DFT results

Formula & Space group & Case & Method & Remark & Result & experiment \\
\hline
ScZn12 & C2/m & neutral Zn vacancy (14-fold site), 26-atom cell & rev-vdW-DF2 & - & DOS within ~0.4 eV of EF 0.299 states/eV per atom & - \\
ordered Sn0.2Si0.8C & #156 & B-for-C substitution (B_C) (site 3 of 5), sublattice concentration 1/15 & PBE & - & calculated widest band gap in the vicinity of the Fermi level 1.237 eV; calculated electronic gap between occupied and empty levels 0.000 eV & - \\
NiZnSn2 & #164 & - & PBEsol & - & E_f -0.19 eV/atom & - \\
rhombohedral perovskite BiAlO3 & - & - & PBE0@PBE & - & calculated widest band gap in the vicinity of the Fermi level 4.715 eV; calculated electronic gap between occupied and empty levels 4.715 eV & - \\
TaTiC2 & P4/mmm & (110) surface, 8.8 Å film & PET-OMAD-S (machine-learned potential) & - & surface formation energy 1.82 J m-2 & - \\
MgZn2O3 & #119 & neutral Mg vacancy (V_Mg), -2.4% biaxial strain in the (001) plane, 30-atom supercell & RPBE & - & cell spin magnetic moment 1.944 μ_B; largest atomic spin magnetic moment 0.213 μ_B & - \\
Pb3Se2Te & P21/m & (010) surface, 4.4 Å film & PBE & doubtful: it includes the strain energy of another functional's geometry & surface formation energy 0.23 J m-2 & - \\
HfSnO4 & #65 & (100)-oriented surface, 6.7-Å-thick slab & LDA & - & electron affinity χ 6.12 eV & - \\
ordered InSe0.5S0.5 & #160 & free-standing 2D crystal, thickness of 3 layers & BLYP+D3(BJ) & - & calculated band gap Eg 0.67 eV & - \\
ordered BiTa1.5Nb0.5Ge2Sb & #107 & - & PET-OMat-S (machine-learned potential) & - & G_VRH 69.68 GPa; Hill-averaged Young's modulus 175.5 GPa; Γ-point frequency of the computational cell's topmost phonon branch 238.9 cm-1; energy of mixing ΔE_mix (reference states: BiNb2Ge2Sb and BiTa2Ge2Sb, both in space group P4mm) -3.060 meV atom⁻¹; ν_VRH 0.259; polycrystalline longitudinal elastic wave velocity vl 4.431 km s⁻¹ & - \\
rock-salt NaCl & Fm-3m & - & PBEsol & - & calculated widest band gap in the vicinity of the Fermi level 4.827 eV; calculated electronic gap between occupied and empty levels 4.827 eV & band gap 8.5 eV \\
CrSiTe3 & #148 & - & LDA & doubtful: it includes the strain energy of another functional's geometry & E_f -0.08 eV/atom & - \\
GeSiCSn & R3m & (11-20) surface, 7.4 Å film & WC & doubtful: it includes the strain energy of another functional's geometry & surface formation energy 1.25 J m-2 & - \\
chalcopyrite MgSiP2 & - & neutral Si on the P site (Si_P), 32-atom host supercell & HSE06@PBE & doubtful & calculated widest band gap in the vicinity of the Fermi level 1.035 eV & undoped MgSiP2 (chalcopyrite, I-42d): band gap 2.34 eV (UV-vis-NIR transmittance) \\
AgAlSSe & #9 & (010)-oriented surface, 4.2-Å-thick slab & PBE0@PBE & - & electron affinity χ 2.91 eV & - \\
FeMoSi2 & P21 & (100) surface, 13.9 Å film & PBE & doubtful & electron work function 3.63 eV & - \\